Computed values

Within DFT (r2SCAN), Ta2Zn in No. 69 (+2% axial strain in the [010] direction) is found to have a volume of 17.0 Å³/atom.
Within MACE-MPA-0 (machine-learned potential), Cs4RhO4 in No. 12 is found to have a volume of 25.9 Å³/atom.
Within PET-OMat-S+D3(BJ) (machine-learned potential), NiNa2Mn2O6 in No. 146 is found to have a volume of 11.0 Å³/atom.
CaPd2SiP in No. 107 (+1% axial strain in the [100] direction) was studied in DFT-PBEsol, where its volume equals 16.7 Å³/atom.
MgHgZnTe3 in Imm2 was studied in DFT-PBEsol, where its volume equals 31.8 Å³/atom.
Within DFT-PBEsol, Pt6Ga8Si in No. 148 is found to have a volume of 16.1 Å³/atom.
Within DFT (LDA), Nb2Pt in No. 140 is found to have a volume of 16.9 Å³/atom.
As measured, Sc3In (P63/mmc) has a volume of 23.13 Å³/atom (diffraction). Within HSEsol, Cu3Au-type Sc3In is found to have a volume of 22.7 Å³/atom.
Within MACE-MPA-0+D3(BJ) (machine-learned potential), Ge2H2Cl4 in No. 14 (remark: doubtful: it relaxed to a cell whose proportions differ from the given one's by over 8%) is found to have a volume of 23.3 Å³/atom.
Ag2AuIn4 in No. 12 was studied in vdW-DF3-opt1, where its volume equals 22.8 Å³/atom.
HfMnCoPt in No. 47 was studied in PET-OMat-S (machine-learned potential), where its volume equals 14.9 Å³/atom.
When BaZrO3 (Pm-3m) is measured, the volume is 14.73 Å³/atom (diffraction). cubic BaZrO3 in No. 221 was studied in DFT (r2SCAN), where its volume equals 14.9 Å³/atom.
SnGeSeTe in No. 166 (R-3m site ordering, fraction of unlike pairs = 12%) was studied in DFT (r2SCAN), where its volume equals 27.0 Å³/atom.
Sn4GeSi3 in No. 156 was studied in DFT (r2SCAN), where its volume equals 27.4 Å³/atom.
Hf3TiS4Se4 in No. 164 was studied in rev-vdW-DF2, where its volume equals 22.6 Å³/atom.
Co2Pd2Ni3 in No. 160 was studied in EAM (force field), where its volume equals 12.3 Å³/atom.